At the GGA-PBE level, Li2ClBr (space group R-3m) (strained +2.25% in shear between [1-100] and [0001]) shows a theoretical direct band gap of 5.002 eV. At the HSE06@PBE level, niobium mononitride (NbN) (space group I4_1md) (+2% (100) biaxial strain) shows a theoretical direct band gap of 1.202 eV. According to HSE06 hybrid DFT, the osmium ruthenium arsenide OsRuAs4 (space group P2/m) (+1.5% uniaxial deformation along [001], cell otherwise fixed) (remark: doubtful: the step to a band edge, which was taken from another method's bands, may not hold here) has a theoretical direct band gap of 1.565 eV. At the PBE0@PBE level, cesium lithium lanthanum bromide (Cs2LiLaBr6) (space group Fm-3m) (using the Cs2LiLaCl6 cell parameters) shows a theoretical direct band gap of 6.152 eV. At the PW91 level, cubic cesium lead trichloride shows a theoretical direct band gap of 2.162 eV. According to HSE06@PBE, Mg2Cd2SSeTe2 (space group Pmm2) (+1% (001) biaxial strain) has a theoretical direct band gap of 1.889 eV. When GaAlO3 (alloy, R-3c) is measured, the band gap is 6.45 eV (film, XPS energy-loss onset). According to GGA-PBE, the gallium aluminum oxide GaAlO3 (space group R32) has a theoretical direct band gap of 3.864 eV. At the HSE06 hybrid DFT level, CaC2-type barium peroxide (+2% uniaxial deformation along [100], cell otherwise fixed) shows a theoretical direct band gap of 3.697 eV. At the TPSS level, GeSi3 (space group P3m1) (2 GPa) shows a theoretical direct band gap of 0.859 eV. When HgS (P3221) is measured, the band gap is 2.0 eV (hexagonal, 300 K). According to PBEsol+D3(BJ), cinnabar (HgS) (space group P3221) has a theoretical direct band gap of 0.690 eV. At the revPBE level, the beryllium palladium fluoride BePdF6 (space group R-3) (-2.4% (0001) biaxial strain) shows a theoretical direct band gap of 1.635 eV. At the PBE0 level, Ga3AsSb2 (space group I-4m2) shows a theoretical direct band gap of 1.290 eV. According to r2SCAN meta-GGA, tetragonal PbTiO3 (space group P4mm) has a theoretical direct band gap of 2.581 eV. At the mBJ level, stannite Cu2HgSiTe4 shows a theoretical direct band gap of 0.521 eV. According to HSE06@PBE, HfCl4 (space group P2/c) (-3% uniaxial strain along [001], other dimensions held) has a theoretical direct band gap of 5.451 eV. At the PBE0 level, the calcium scandium zirconium oxide CaSc2ZrO6 (space group P4/mmm) shows a theoretical direct band gap of 3.499 eV. Measurements on Si (Fd-3m) find a smallest direct gap of 3.29 eV (at 300 K, by electroreflectance, on a single crystal). At the PBE+D3(BJ) level, diamond-cubic Si (space group Fd-3m) (at 8 GPa) shows a theoretical direct band gap of 2.594 eV. Measurements on unstrained AlAs (F-43m) find a smallest direct gap of 3.02 eV (at room temperature). According to HSE06@PBE, aluminum arsenide (AlAs) (strained +4.5% in shear between [001] and [110]) has a theoretical direct band gap of 2.297 eV. According to HSE06 hybrid DFT, Ge5Se2Te3 (space group R-3m) has a theoretical direct band gap of 0.549 eV. According to DFT-LDA, lanthanum indate (LaInO3) (space group R-3c) (+2% uniaxial deformation along [0001]) has a theoretical direct band gap of 2.912 eV. In experiments on unstrained InGaZnO4 (R-3m), the band gap is 3.5 eV (single crystal). According to GGA-PBE, InGaZnO4 (space group R3m) (-1% biaxial strain in the (0001) plane) has a theoretical direct band gap of 1.086 eV. At the HSE06 hybrid DFT level, the hafnium zirconium titanium oxide HfZrTi2O8 (space group P422) shows a theoretical direct band gap of 4.673 eV. At the HSE06@PBE level, antifluorite Li2Se (space group Fm-3m) shows a theoretical direct band gap of 4.418 eV. According to GGA-PBE, the potassium sodium silver selenide K2Na3Ag3Se4 (space group Cm) has a theoretical direct band gap of 0.986 eV. At the HSE03 level, the aluminum indium oxide AlInO3 (space group R3c) shows a theoretical direct band gap of 3.818 eV. According to GLLB-SC, SnGeSeTe (space group Pm) has a theoretical direct band gap of 1.095 eV. At the HSE06@PBE level, HfGeSi2O8 (space group I-4m2) shows a theoretical direct band gap of 3.268 eV. According to DFT-LDA, antifluorite rubidium sulphide (-3% (001) biaxial strain) has a theoretical direct band gap of 2.539 eV. According to HSE03, the lead bismuth telluride Pb2Bi2Te5 (space group Cm) has a theoretical direct band gap of 0.364 eV. At the HSE06@PBE level, the yttrium indium gallium nitride Y2InGa3N6 (space group P31m) (-3% (0001) biaxial strain) shows a theoretical direct band gap of 2.661 eV. When CuInSe2 (I-42d) is measured, the band gap is 1.02 eV (chalcopyrite, approximate). According to HSE06 hybrid DFT, chalcopyrite copper indium diselenide (space group I-42d) has a theoretical direct band gap of 0.750 eV. According to GGA-PBE, the potassium lanthanum titanium oxide KLaTi2O6 (space group I-42m) (+0.8% (001) biaxial strain) has a theoretical direct band gap of 1.860 eV.